Computed values

r²SCAN+D4 predicts that Sb3GaSeS3Te2 (Cm, no. 8) has a calculated bandgap energy of 0.51 eV.
PBE0@PBE predicts that a 2D sheet of In3Se2S (Cm, no. 8) (1 ML) has a calculated bandgap energy of 3.07 eV.
LDA gives TaVN2 (P3m1, no. 156) a calculated bandgap energy of 0.00 eV.
HSE06 predicts that a Ga5PAs4(11-20) slab (R3m, no. 160) (8.1 Å slab) has a calculated bandgap energy of 1.74 eV. In the lab, bulk Ga5PAs4 (alloy, F-43m) shows a band gap of 1.62 eV (300 K).
HSE06@PBE predicts that BNbO4 (I41/amd) has a calculated bandgap energy of 4.73 eV.
HSE06@PBE gives a (010) thin film of HfZrO4 (HZO) (~10 Å thick, indexed on the ordered crystal's axes, outermost O replaced by Se) a calculated bandgap energy of 3.09 eV.
HSE06 predicts that Al5As4Sb (R3m, no. 160) has a calculated bandgap energy of 1.24 eV.
HSE06@PBE predicts that a LaLuS3(100) slab (P2_1/m, no. 11) (6.9 Å slab) has a calculated bandgap energy of 3.35 eV.
HSE06 predicts that a trigonal tellurium(0001) slab (7.9 Å slab) has a calculated bandgap energy of 0.00 eV. Measurements on bulk Te (P3121) find a band gap of 0.33 eV (0 K).
PBE0@PBE predicts that SiGeO4 (P21) has a calculated bandgap energy of 7.24 eV.
RPBE+D3 gives a 2D sheet of SnSiSe4 a calculated bandgap energy of 0.00 eV.
HSE06@PBE predicts that the (100) facet of YTaO4 (yttrium tantalate) (P2_1, no. 4) (5.2 Å slab) has a calculated bandgap energy of 4.68 eV. In experiments on bulk YTaO4 (phase not stated), the optical gap is 5.0 eV (luminescence excitation spectrum).